With r²SCAN, we obtain for Zn2SnAs2 (space group P-3m1) an energy of formation of -0.11 eV per atom.
With r²SCAN, we obtain for delafossite CuScO2 (space group R-3m) (temperature: 300) a lattice thermal conductivity in r2SCAN at 300 K in the worst direction of 19.50 W/(m K), a mean lattice thermal conductivity with one isotope of each element at 300 K by the Boltzmann equation in r2SCAN of 23.38 W/(m K), a mean width of the phonons, as a share of their frequency, at 300 K by the Boltzmann equation in r2SCAN of 1.7 %, a share of the lattice thermal conductivity that is tunnelling between modes at 300 K by the Boltzmann equation in r2SCAN of 1 %, a share of the heat-carrying phonons' scattering that is by four-phonon collisions at 300 K by the Boltzmann equation in r2SCAN of 18 % and a free path beyond which half of the heat is carried at 300 K by the Boltzmann equation in r2SCAN of 87.5 nm.
Experiment gives GaPO4 (P3121) a band gap of 7.1 eV. With r2SCAN+D4, we obtain for CrVO4-type GaPO4 a calculated band gap of 4.17 eV.
Calculations on FePSe (space group P2_1/c) (temperature: 300) with Boltzmann equation in r2SCAN yield a mean lattice thermal conductivity at 300 K by the Boltzmann equation in r2SCAN of 29.69 W/(m K) and a share of the lattice thermal conductivity that is tunnelling between modes at 300 K by the Boltzmann equation in r2SCAN of 0.0 %.
Calculations on Tl2Sr2U3O12 (space group R-3m) with r²SCAN yield a volume of 15.4 Å³ per atom.
Calculations on LuHf2Rh2Sb3 (space group Imm2) with r²SCAN yield a density of 10.17 g/cm³, an energy above competing phases of 133 meV/atom and a cohesive energy of 5.41 eV/atom.
In the lab, KBH4 (Fm-3m) shows a refractive index of 1.494. With r2SCAN, of the electrons alone, at long wavelengths, we obtain for KBH4 (space group R3m) a refractive index of 1.439 and a birefringence of 0.006.
Calculations on Na2HgSiS4 (space group I-4) with r²SCAN yield a change of the mean refractive index with pressure of 6.45 10⁻³ per GPa, a largest stress-optic coefficient of 106.51 per TPa, a largest acousto-optic figure of merit for longitudinal sound of 7.38 10⁻¹⁵ s³/kg and a largest Brillouin figure n⁷p²/ρv of 147.4 10⁻⁹ m² s/kg.
With TASK, we obtain for SrPH (space group R3m) a calculated band gap of 1.86 eV.
With r²SCAN, we obtain for Hf3Bi (space group I4/mmm) a largest atomic moment of 0.23 μB, a magnetisation of 0.07 T, a size of the spin polarisation at Fermi level of 14 % and a lead of parallel spins over the best other order of 5.6 meV per magnetic atom.
Experiment gives LuOBr (P4/nmm) a volume of 19.73 Å³/atom (293 K, diffraction). With optB86b-vdW, we obtain for LuOBr (space group P4/nmm) a volume of 19.6 Å³ per atom.
With r²SCAN, we obtain for HfZrN2S (space group P3m1) a volume of 14.4 Å³ per atom.